Simulation summary

compound & symmetry & measured & method & remark & calculated bandgap [eV] \\
\hline
lanthanum tin silicide La2SnSi2 & P4/mbm & - & HSE06 hybrid DFT & - & 0.00 \\
C16H8F2N2O2 & P2_1/c & C16H8F2N2O2 (P21/c): optical gap 1.66 eV (film, 20 nm, UV-vis absorption) & HSE06 hybrid DFT & - & 1.46 \\
cesium yttrium indium selenide CsY2InSe4 & P-6m2 & - & HSE06 hybrid DFT & - & 1.83 \\
strontium lead iodide SrPb2I6 & C2/m & - & HSE06 hybrid DFT & - & 3.41 \\
promethium silver oxide Pm3AgO6 & P-1 & - & r2SCAN meta-GGA & 4f levels left out & 1.45 \\
Ba3SeS2 & C2/c & - & HSE06 hybrid DFT & - & 2.96 \\
LiAcZr2N4 & Cmcm & - & HSE06 hybrid DFT & - & 0.88 \\
Cs2RbSbBr6 & P2_1/c & - & r2SCAN+rVV10 & - & 3.22 \\
C10H9BrO3 & P2_1 & - & HSE06 hybrid DFT & - & 4.43 \\
sodium cerium tin sulfide Na3Ce3SnS8 & R-3m & - & r2SCAN+rVV10 & - & 0.00 \\
Pt6Cu5Au & Immm & - & r2SCAN meta-GGA & - & 0.00 \\
BaAuScSe3 & Cmcm & - & HSE06 hybrid DFT & - & 1.61 \\
La-Sn-Bi compound La2SnBi4 & I4/mmm & - & r2SCAN+rVV10 & - & 0.00 \\
BiHfNbO6 & P42nm & - & HSE06 hybrid DFT & - & 3.47 \\
Ni2PtIn & I-4m2 & - & r2SCAN meta-GGA & - & 0.00 \\
Cs2Pd(CO3)2 & C2/m & - & HSE06 hybrid DFT & - & 2.75 \\